Simulation summary

r2SCAN predicts that orthorhombic Ir₄Nb₃HfCa₂ [C222, orthorhombic] (at 4 GPa) has an average volume per atom of 20.4 Å³ per atom.

PET-OMat-S (machine-learned potential) gives tetragonal Al₃AgMn₂ [P4/mmm, tetragonal] (under uniaxial strain of -3% in the [001] direction) an average volume per atom of 14.1 Å³ per atom.

r2SCAN gives hexagonal GaFe₆Ge₂ [P6̄2m, hexagonal] (remark: doubtful: it relaxed to a cell whose proportions differ from the given one's by over 8%) an average volume per atom of 12.6 Å³ per atom.

r2SCAN gives distorted 1T-niobium(IV) telluride (under uniaxial strain of +0.75% in the [010] direction) an average volume per atom of 27.7 Å³ per atom. Experimentally, unstrained NbTe2 (C2/m) has a volume of 26.20 Å³/atom (diffraction).

PBEsol gives rhombohedral Pb₂ScLiO₆ [R3, rhombohedral] an average volume per atom of 12.6 Å³ per atom.

r2SCAN predicts that Rb2K2SnBi2 [R-3m] has an average volume per atom of 50.7 Å³ per atom.

rev-vdW-DF2 gives trigonal W₂SnS₈ [P3̄m1, trigonal] an average volume per atom of 26.4 Å³ per atom.

r2SCAN predicts that rhombohedral lanthanum iron oxide (under uniaxial strain of +1% in the [112̄0] direction) has an average volume per atom of 12.3 Å³ per atom. In the lab, unstrained LaFeO3 (Pnma) shows a volume of 12.10 Å³/atom (50 K, diffraction).

PBEsol predicts that tetragonal VBaP₂ [P4/nmm, tetragonal] has an average volume per atom of 22.9 Å³ per atom.

r2SCAN-L predicts that hexagonal RuCrTi₂N₄ [P6̄m2, hexagonal] has an average volume per atom of 9.4 Å³ per atom.

HSE06 gives LaAlTeSe [Pm] an average volume per atom of 27.0 Å³ per atom.

HSE06 predicts that rhombohedral FeBi₂TiO₆ [R3, rhombohedral] has an average volume per atom of 12.9 Å³ per atom.

EAM (force field) predicts that cubic PtW₃ [Pm3̄n, cubic] (biaxially strained by -1% in the (001) plane) has an average volume per atom of 16.3 Å³ per atom.

EAM (force field) predicts that tetragonal CuPt₄Ni₃ [P4/mmm, tetragonal] (at 10 GPa) has an average volume per atom of 12.1 Å³ per atom.

PBEsol predicts that Zr2CrIr2CuGa2 [P-4m2] has an average volume per atom of 15.2 Å³ per atom.

HISS predicts that rhombohedral ZrBaN₂ [R3̄m, rhombohedral] has an average volume per atom of 15.6 Å³ per atom.